DFT results

[PBE+D3(BJ)] Cd2Zr2P3Cl3 (C2/m), uniaxial strain ε = +2% along [001]: energy relative to the unstrained cell = 2.032 meV/atom, uniaxial stress, positive in tension = 1.472 GPa
[PBE] MgTi2O4 spinel (Fd-3m): density of states within about 0.4 eV of the Fermi level = 0.560 states/eV per atom, spin polarisation near the Fermi level = 17.83 %, largest spin moment on one atom = 0.283 μB
[PBEsol] Sc2AlBN4 (Pm), fixed Ga2AlBN4 cell: electron effective mass = 1.03 electron masses
[LDA] copper tantalum selenide (P-43m), fixed Cu3TaS4 cell: electron effective mass = 0.98 electron masses
[PBE] ruthenium tetraboride (Pnnm), uniaxial strain ε = -2.4% along [100]: volume = 8.2 Å³ per atom
[LDA] Mn2CoPd (P4/mmm), uniaxial strain ε = +1% along [001]: density of states within about 0.2 eV of the Fermi level = 0.692 states/eV per atom, mean Fermi velocity = 3.002 10⁵ m/s, spin polarisation near the Fermi level = 38.56 %, largest spin moment on one atom = 3.376 μB
[PBE+D3] MgCdZn2Te4 (Pm), -2.25% (001) biaxial strain, out-of-plane dimension fixed: electron effective mass = 0.11 electron masses
[r²SCAN] wurtzite CdSe (P63mc): bulk modulus = 51 GPa; vs lab value: bulk modulus 53 GPa
[vdW-DF-C09] CoPdPt (I4mm): magnetic moment = 0.86 μB per atom
[PBEsol] 6R-calcium digermanide: volume = 22.9 Å³ per atom
[r²SCAN] Pb3GeSn2 (Imm2), +1.5% biaxial strain in the (010) plane: calculated band gap = 0.00 eV
[LDA] SbMnSe3 (C2/m): magnetic moment = 0.00 μB per atom
[LDA] TiSiN2O (Cc), biaxially strained by -1.2% in the (001) plane: volume = 13.6 Å³ per atom
[PBE+U] NaFeRhF6 (P4_2nm): formation energy = -2.40 eV per atom
[vdW-DF-C09] Zn4GeSi3N8 (P-4), biaxially strained by -0.8% in the (110) plane: calculated smallest direct gap = 3.216 eV
[Stillinger-Weber (force field)] Zn4S3Se (P3m1): volume = 20.6 Å³ per atom
[LDA] HfMoN2 (P-3m1) (remark: doubtful): density of states within about 0.2 eV of the Fermi level = 0.259 states/eV per atom
[LDA] ruthenium tribromide (P6_3/mcm), biaxially strained by +1.2% in the (0001) plane: density of states within about 0.2 eV of the Fermi level = 0.664 states/eV per atom, energy relative to the unstrained cell = 1.263 meV/atom, mean in-plane stress, positive in tension = 0.708 GPa
[revTPSS] LaPd2Ge2 (I4/mmm), uniaxial strain ε = -4.5% along [001]: calculated band gap = 0.00 eV; vs lab value: unstrained LaPd2Ge2 (I4/mmm): band gap 0 eV (a metal, no gap)
[PBE] NbMo3S6Se2 (P3m1): density of states within about 0.4 eV of the Fermi level = 0.198 states/eV per atom
[PBE] ScInS2Te (Imm2): elastic Debye temperature = 122.4 K
[PET-OMat-S (machine-learned potential)] MoCo3GeSi3 (R3): bulk modulus = 171 GPa
[PBE] W3Pt (Pm-3m): density of states within about 0.2 eV of the Fermi level = 0.743 states/eV per atom, mean Fermi velocity = 6.278 10⁵ m/s
[HSE06@PBE] SrYGaO4 (I4mm), at 12 GPa (remark: doubtful: the k-points may have missed a band edge, or a crossing of bands): calculated band gap = 5.59 eV
[PET-OMAD-S (machine-learned potential)] InGa3Al2N6 (P3m1) (remark: without LO-TO splitting): highest zone-center phonon = 794 cm⁻¹
[PBEsol] scandium orthotantalate (Cmc2_1): formation energy = -3.16 eV per atom
[PBEsol] La3Sc2N5 (C2/m), +1.5% (001) biaxial strain, out-of-plane dimension fixed (remark: doubtful: the gap is so narrow that the bands may be crossed or inverted): calculated band gap = 0.04 eV
[MACE-MPA-0 (machine-learned potential)] ScYGa2N4 (R3m): volume = 11.4 Å³ per atom
[PBEsol] MnFeNi2 (Imm2), biaxially strained by +0.5% in the (100) plane: density of states within about 0.4 eV of the Fermi level = 1.369 states/eV per atom, largest spin moment on one atom = 2.315 μB, energy relative to the unstrained cell = 0.425 meV/atom, mean in-plane stress, positive in tension = 1.239 GPa
[PBE] HfNbO4 (P-4m2), +2% (001) biaxial strain, out-of-plane dimension fixed: mean distance to the nearest neighbour = 2.069 Å, shortest distance from O to its first shell of neighbours = 2.061 Å, longest distance from O to its first shell of neighbours = 2.078 Å
[HSE06] rubidium hydroxide (P2_1/m), biaxially strained by +0.75% in the (010) plane: calculated band gap = 4.94 eV
[r²SCAN] GeSi9C4 (Cm), biaxially strained by +1% in the (100) plane: density of states within about 0.4 eV of the Fermi level = 0.071 states/eV per atom, energy relative to the unstrained cell = 2.700 meV/atom, mean in-plane stress, positive in tension = 3.111 GPa